How well do first-principles methods describe FeHfCl6 (P-31c)?

Volume
- calculated, r2SCAN+rVV10: 24.37 Å³/atom
- calculated, HSE06+D3: 24.54 Å³/atom
- calculated, r2SCAN+U+rVV10: 24.79 Å³/atom
- expt.: 25.10 Å³/atom (diffraction)